Crystal & Space group & System & Theory & Remark & Result & experiment \\
\hline
W2NbMo5 & No. 12 & - & optB86b-vdW & - & density of states within about 0.2 eV of the Fermi level 0.541 states/eV per atom & - \\
ordered Mg0.2Zn0.8Te & No. 119 & - & HSE06 & - & volume 29.9 Å³/atom & - \\
ordered Sn0.5Ge0.25Si0.25 & No. 156 & - & PBEsol & - & bulk modulus 55 GPa & - \\
Al6TeSe5 & No. 12 & - & PBEsol & - & density of states within about 0.4 eV of the Fermi level 0.399 states/eV per atom; highest zone-centre vibration of the computed cell 302.7 cm⁻¹; energy of mixing from AlTe and AlSe in the Fm-3m structure 9.675 meV/atom & - \\
SrCaPt2Ga & No. 44 & - & PET-MAD-S 1.6 (machine-learned potential) & - & volume 22.5 Å³/atom & - \\
B7P2As3Sb2 & No. 160 & (11-20) in-plane biaxial strain of +3.6%, no out-of-plane cell relaxation & r²SCAN & without LO-TO splitting & top optical phonon 702 cm-1 & - \\
Mo2Ga & No. 139 & - & PBEsol & - & elastic constant C13 156.7 GPa; elastic constant C33 317.9 GPa; elastic constant C44 86.00 GPa; Drude plasma energy (mean over directions) 4.909 eV; Drude plasma energy (in the basal plane) 4.668 eV; Drude plasma energy (along c) 5.357 eV & - \\
Al2GeTe & I-42d & - & PET-OMAD-S (machine-learned potential) & - & shear modulus (Hill average) 26.15 GPa; Young's modulus (Hill average) 67.18 GPa; elastic constant C11 75.40 GPa; elastic constant C12 41.17 GPa; elastic constant C13 39.59 GPa; elastic constant C33 76.07 GPa & - \\
NbPd2Al & No. 123 & under an applied pressure of 2 GPa & HISS & - & volume 14.8 Å³/atom & - \\
RuCuAl & P-3m1 & - & r²SCAN+SOC & - & volume 12.8 Å³/atom & - \\
ZnY3C & Pm-3m & - & PBEsol & - & bulk modulus 76 GPa & - \\
CdTlP3O6 & No. 146 & - & r²SCAN & doubtful & hole mass (harmonic mean over directions) 1.563 m_e & - \\
NaAgCdPbO4 & No. 82 & - & PBEsol & - & calculated band gap 0.00 eV & - \\
ordered Mg0.75Cd0.25ZnZr & No. 107 & - & r²SCAN & - & volume 19.4 Å³/atom & - \\
LiAgIn2S4 & I-4 & - & DD-r²SCANH & - & calculated smallest direct gap 2.895 eV & - \\
AuC4N3 & No. 46 & - & HSE06+D3 & - & calculated band gap 4.50 eV & - \\
ordered Mg0.5Zn0.5S0.5Se0.5 & No. 115 & (001) in-plane biaxial strain of +3%, no out-of-plane cell relaxation & r²SCAN+D4 & - & energy relative to the unstrained cell 16.22 meV/atom; mean in-plane stress, positive in tension 3.620 GPa & - \\
FeBe3 & No. 123 & -1.6% uniaxial strain parallel to [110] & r²SCAN+SOC & not the ground state & net moment 0.00 μB/atom & - \\
OsSi4P4 & No. 1 & - & HSE06 & - & calculated smallest direct gap 2.596 eV & - \\
GeSc2STe3 & No. 160 & under biaxial strain of +0.5% in the (0001) plane & rVV10 & - & density of states within about 0.2 eV of the Fermi level 0.275 states/eV per atom; energy relative to the unstrained cell 0.405 meV/atom; mean in-plane stress, positive in tension 0.470 GPa & - \\
ordered In0.25Ga0.5Al0.25P & No. 111 & - & PBEsol on HSE06 bands + spin-orbit coupling & - & hole mobility at 300 K (in the basal plane) 156.6 cm²/(V s); hole mobility at 300 K (along c) 183.0 cm²/(V s); hole mobility at 300 K (in the strained plane, on average) 156.6 cm²/(V s); hole mobility at 300 K (normal to the strained plane) 183.0 cm²/(V s) & - \\
Ra2ZrSnO6 & No. 225 & under biaxial strain of +2% in the (001) plane & r²SCAN+D3(BJ) & - & mean electronic relative permittivity 4.401; long-wavelength refractive index (mean over directions) 2.098; birefringence (extraordinary less ordinary index) -0.001 & - \\
CsVN2 & Fd-3m & - & r²SCAN & - & calculated smallest direct gap 0.778 eV & - \\
Zr3CuZn2 & No. 123 & - & r²SCAN & - & density 7.201 g/cm³; mean distance to the nearest neighbour 2.851 Å; lattice constant a 3.280 Å; lattice constant c 10.03 Å; mean distance from the Zr site to its 12 nearest neighbours 2.998 Å & - \\
BaScAgS2Se & No. 63 & - & DD-PBE0 & - & calculated smallest direct gap 2.125 eV & - \\
MgLa3N & No. 221 & - & TPSS & - & energy of formation -0.63 eV/atom & - \\
BaCrF6 & No. 166 & under biaxial strain of +0.5% in the (0001) plane & r²SCAN+rVV10 & - & net moment 0.25 μB/atom & - \\
TiRuAl2 & F-43m & at 12 GPa & HSE06 & without LO-TO splitting & top optical phonon 422 cm-1 & - \\
CdHg2S2Se & C2 & - & PBEsol & doubtful & mean electronic relative permittivity 9.669; long-wavelength refractive index (mean over directions) 3.110 & - \\
CuBiOTe & P4/nmm & +1.5% uniaxial strain along [100] & r²SCAN & - & lattice constant c 9.585 Å; density 8.789 g/cm³; mean distance to the nearest neighbour 2.494 Å; shortest distance from O to its first shell of neighbours 2.345 Å; longest distance from O to its first shell of neighbours 2.366 Å; mean transverse strain -0.461 % & unstrained CuBiOTe (P4/nmm): a = 4.039, c = 9.527 Å (293 K, neutron powder diffraction) \\
V4SiTe8 & No. 216 & - & PBEsol+DMFT & - & largest lasting moment of a d shell in the paramagnet 1.163 μB; largest instantaneous moment of a d shell 2.201 μB; mass enhancement of the quasiparticles 2.572 & - \\
CsAuPbTe2 & No. 67 & - & r²SCAN & - & energy of formation -0.63 eV/atom & - \\